DFT results

We ran DFT (PBE) on a sheet of MoReS4 and found that its length of lattice vector a is 3.143 Å, its b-axis lattice constant is 5.562 Å, its average nearest-neighbour interatomic distance is 2.397 Å and its thickness between the outermost atoms is 3.267 Å.
When GeN4SiZn2 [Pc] ((100)-plane biaxial strain: +1%) is calculated with DFT (PBE), the length of lattice vector a is 5.135 Å, the b-axis lattice constant is 6.468 Å, the length of lattice vector c is 5.441 Å, the calculated density is 5.283 g/cm3, the average nearest-neighbour interatomic distance is 1.867 Å and the shortest Zn–neighbor distance in the first coordination shell is 2.047 Å.
We ran DFT (PBEsol) on Cl2F2K2Mg [I4/mmm] and found that its length of lattice vector a is 5.079 Å, its length of lattice vector c is 12.48 Å, its calculated density is 2.182 g/cm3 and its average nearest-neighbour interatomic distance is 2.238 Å.
When AlGa3O6 [R3] (uniaxial [1-100] strain of -2.4%) is calculated with DFT (PBEsol), the length of lattice vector a is 4.870 Å, the length of lattice vector c is 13.42 Å, the calculated density is 5.906 g/cm3, the average nearest-neighbour interatomic distance is 1.893 Å, the shortest Ga–neighbor distance in the first coordination shell is 1.903 Å and the maximum first-shell Ga–neighbour separation r_max is 2.117 Å.
When InAlO3 [C2/m] (at 6 GPa) is calculated with DFT (PBE), the length of lattice vector a is 12.78 Å, the b-axis lattice constant is 3.168 Å, the length of lattice vector c is 5.913 Å, the calculated density is 5.369 g/cm3, the average nearest-neighbour interatomic distance is 1.838 Å and the shortest Al–neighbor distance in the first coordination shell is 1.751 Å.
We ran DFT (PBEsol) on InGa3As2Sb2 [Pm] (-1% biaxial strain in the (001) plane) and found that its length of lattice vector a is 6.877 Å, its b-axis lattice constant is 4.190 Å, its length of lattice vector c is 7.372 Å, its calculated density is 5.608 g/cm3, its average nearest-neighbour interatomic distance is 2.515 Å and its shortest Sb–neighbor distance in the first coordination shell is 2.609 Å.
When O5TiW [I4mm] (at p = 10 GPa) is calculated with DFT (PBE), the length of lattice vector a is 5.140 Å, the length of lattice vector c is 8.723 Å, the calculated density is 4.492 g/cm3, the average nearest-neighbour interatomic distance is 1.827 Å, the maximum first-shell O–neighbour separation r_max is 1.863 Å and the volumetric change is -7.387 %.
When GaO3Sc [P63/mmc] ((11-20)-plane biaxial strain: -1.2%) is calculated with r2SCAN meta-GGA, the length of lattice vector a is 3.266 Å, the length of lattice vector c is 11.61 Å, the calculated density is 4.975 g/cm3, the average nearest-neighbour interatomic distance is 1.953 Å, the shortest Ga–neighbor distance in the first coordination shell is 1.893 Å and the maximum first-shell Ga–neighbour separation r_max is 1.931 Å.
When Cu6ZnGe [P-6m2] is calculated with DFT (PBEsol), the length of lattice vector a is 5.157 Å, the length of lattice vector c is 4.191 Å, the calculated density is 8.933 g/cm3, the average nearest-neighbour interatomic distance is 2.562 Å, the shortest Ge–neighbor distance in the first coordination shell is 2.579 Å and the maximum first-shell Ge–neighbour separation r_max is 2.580 Å.
When SSeZn2 [P-4m2] is calculated with DFT (PBE), the length of lattice vector a is 3.948 Å, the length of lattice vector c is 5.582 Å, the calculated density is 4.614 g/cm3, the average nearest-neighbour interatomic distance is 2.397 Å, the shortest Zn–neighbor distance in the first coordination shell is 2.377 Å and the maximum first-shell Zn–neighbour separation r_max is 2.460 Å.
We ran DFT (PBEsol) on AlIn3O6 [R3] (uniaxial [1-100] strain of +1.5%) and found that its length of lattice vector a is 5.389 Å, its length of lattice vector c is 14.01 Å, its calculated density is 6.678 g/cm3, its average nearest-neighbour interatomic distance is 1.997 Å, its shortest Al–neighbor distance in the first coordination shell is 1.909 Å and its maximum first-shell Al–neighbour separation r_max is 1.998 Å.
We ran DFT-LDA on As2PYZn3 [P-6m2] ((11-20)-plane biaxial strain: +0.75%) and found that its length of lattice vector a is 4.408 Å, its length of lattice vector c is 10.37 Å, its calculated density is 4.466 g/cm3, its average nearest-neighbour interatomic distance is 2.378 Å, its shortest Zn–neighbor distance in the first coordination shell is 2.277 Å and its maximum first-shell Zn–neighbour separation r_max is 2.592 Å.
When Cr2AlB2 [Cmmm] (-1% biaxial strain in the (100) plane) is calculated with DFT (PBEsol), the length of lattice vector a is 2.915 Å, the b-axis lattice constant is 10.87 Å, the length of lattice vector c is 2.872 Å, the calculated density is 5.570 g/cm3, the average nearest-neighbour interatomic distance is 2.003 Å and the shortest Cr–neighbor distance in the first coordination shell is 2.140 Å. Experimentally, Cr2AlB2 (Cmmm) has a = 2.939, b = 11.06, c = 2.971 Å (powder X-ray diffraction, on the paper's own axes).
We ran DFT-LDA on Al2CdMgSc4 [R-3m] ((10-10)-plane biaxial strain: -3%) and found that its length of lattice vector a is 4.835 Å, its length of lattice vector c is 22.78 Å, its calculated density is 4.116 g/cm3, its average nearest-neighbour interatomic distance is 2.836 Å, its shortest Cd–neighbor distance in the first coordination shell is 2.833 Å and its maximum first-shell Cd–neighbour separation r_max is 2.929 Å.
When CoFeSn2 [P6/mmm] ((0001)-plane biaxial strain: +2.4%) is calculated with DFT (PBE), the length of lattice vector a is 5.413 Å, the length of lattice vector c is 8.615 Å, the calculated density is 8.026 g/cm3, the average nearest-neighbour interatomic distance is 2.647 Å, the shortest Fe–neighbor distance in the first coordination shell is 2.706 Å and the maximum first-shell Fe–neighbour separation r_max is 2.717 Å.
We ran DFT (PBEsol) on GeO6Si2 [C222] (uniaxial [010] strain of +3%) and found that its length of lattice vector a is 5.127 Å, its b-axis lattice constant is 9.316 Å, its length of lattice vector c is 5.573 Å, its calculated density is 2.805 g/cm3, its average nearest-neighbour interatomic distance is 1.632 Å and its shortest Ge–neighbor distance in the first coordination shell is 1.737 Å.
We ran DFT (PBEsol) on HfO6Pb2Ti [P4/mmm] (at p = 20 GPa) and found that its length of lattice vector a is 3.915 Å, its length of lattice vector c is 7.755 Å, its calculated density is 10.29 g/cm3, its average nearest-neighbour interatomic distance is 2.078 Å, its shortest O–neighbor distance in the first coordination shell is 1.862 Å and its maximum first-shell O–neighbour separation r_max is 2.016 Å.
We ran DFT (PBE) on Ge2HfO8Zr [I-4] and found that its length of lattice vector a is 4.901 Å, its length of lattice vector c is 10.64 Å, its calculated density is 7.054 g/cm3 and its average nearest-neighbour interatomic distance is 1.853 Å.
We ran PBE+D3(BJ) on VMn3O8 [R-3m] (+1.5% uniaxial strain along [11-20]) and found that its length of lattice vector a is 5.784 Å, its length of lattice vector c is 13.56 Å, its calculated density is 4.319 g/cm3, its average nearest-neighbour interatomic distance is 1.917 Å, its shortest V–neighbor distance in the first coordination shell is 1.920 Å and its maximum first-shell V–neighbour separation r_max is 1.938 Å.
When Na2NiTiO4 [P2/m] (+0.75% biaxial strain in the (100) plane) is calculated with DFT (PBE), the length of lattice vector a is 5.214 Å, the b-axis lattice constant is 3.064 Å, the length of lattice vector c is 5.719 Å, the calculated density is 4.152 g/cm3, the average nearest-neighbour interatomic distance is 2.101 Å and the shortest Ti–neighbor distance in the first coordination shell is 1.967 Å. Experiment gives unstrained Na2NiTiO4 (NaFeO2 type, R-3m) a density of 4.29 g/cm³ (X-ray density).
When Cd4CoPr [Pmma] is calculated with DFT (PBE), the length of lattice vector a is 8.411 Å, the b-axis lattice constant is 4.357 Å and the length of lattice vector c is 7.271 Å.
We ran DFT (PBEsol) on wurtzite MgTe ((0001)-plane biaxial strain: -1.2%) and found that its length of lattice vector a is 4.507 Å, its length of lattice vector c is 7.496 Å, its calculated density is 3.825 g/cm3, its average nearest-neighbour interatomic distance is 2.774 Å, its shortest Mg–neighbor distance in the first coordination shell is 2.774 Å and its maximum first-shell Mg–neighbour separation r_max is 2.789 Å. When unstrained MgTe (wurtzite, P63mc) is measured, a = 4.52, c = 7.33 Å and the density is 3.86 g/cm³ (calculated (X-ray) density).
When Na2NbSbO6 [R3] is calculated with DFT (PBE), the length of lattice vector a is 5.410 Å, the length of lattice vector c is 15.99 Å, the calculated density is 4.383 g/cm3 and the average nearest-neighbour interatomic distance is 2.053 Å.
When AlFeLa2O6 [R-3] ((0001)-plane biaxial strain: -1.5%) is calculated with DFT (PBE) (remark: not the ground state), the length of lattice vector a is 5.454 Å, the length of lattice vector c is 13.50 Å, the calculated density is 6.542 g/cm3, the average nearest-neighbour interatomic distance is 2.019 Å, the shortest Al–neighbor distance in the first coordination shell is 1.907 Å and the maximum first-shell Al–neighbour separation r_max is 1.907 Å.